DFT-PBEsol gives Zr2TiNbC2Si2 (space group Pmm2) (+0.8% biaxial strain in the (010) plane) a density of states within about 0.2 eV of the Fermi energy of 0.537 states/eV per atom, an E_strained − E_unstrained of 1.824 meV per atom and an average in-plane normal stress (+ tensile, − compressive) of 2.430 GPa. DFT-PBEsol gives K3Ta2NbSe9 (space group P4/mmm) a cell volume per atom of 26 A^3/atom. DFT-PBE predicts that Hf3Nb2Cr3N8 (space group Pm) has a total magnetic moment per atom of 0.4 Bohr magnetons per atom. DFT (LDA) gives CaFCl (space group P4/nmm) (+1.5% biaxial strain in the (001) plane, other dimensions held) an E_strained − E_unstrained of 3.371 meV per atom and an average in-plane normal stress (+ tensile, − compressive) of 2.298 GPa. MACE-MPA-0 (machine-learned potential) predicts that Fe5Ni (space group P-6m2) (remark: not the ground state) has an elastic constant C44 of 28.62 GPa, a ν (Hill average) of 0.194, a longitudinal sound velocity v_l (polycrystalline) of 3.649 km s⁻¹, a polycrystalline transverse sound velocity of 2.248 km s⁻¹ and a Debye temperature derived from elastic moduli of 327.0 K. r²SCAN+D3(BJ) predicts that SnSSe (space group P3m1) (on the lattice of GeSSe) has a computed minimum direct band gap of 1.720 eV. DFT-PBE gives Co3S4 (space group Fd-3m) (+1.5% biaxial strain in the (110) plane) a cell volume per atom of 15 A^3/atom. Measurements on unstrained Co3S4 (Fd-3m) find a volume of 14.84 Å³/atom (diffraction). DFT-PBEsol gives fluorite-type GeO2 (remark: doubtful: it includes the strain energy of another functional's geometry) an E − E(Fd-3m) of 442.0 meV per atom. PET-OMAD-S (machine-learned potential) gives InAl2As2Sb (space group Imm2) (+0.8% uniaxial strain along [010]) an E_strained − E_unstrained of 0.363 meV per atom and an applied uniaxial stress (σ > 0 for tension) of 0.577 GPa. r²SCAN+rVV10 predicts that MnFePtPd (space group Pmmm) (remark: doubtful: it includes the strain energy of another functional's geometry) has an E_f of -0.4 eV atom⁻¹. HSEsol predicts that MgZnO2 (space group Pmc21) has a computed energy band gap of 3.7 eV. When Mg0.5Zn0.5O (alloy) is measured, the band gap is 4.5 eV (film, metastable solid solution). rev-vdW-DF2 predicts that SiSe2 (space group I-42d) (on the lattice of SiS2) has an electron effective mass m* of 0.38 m_0.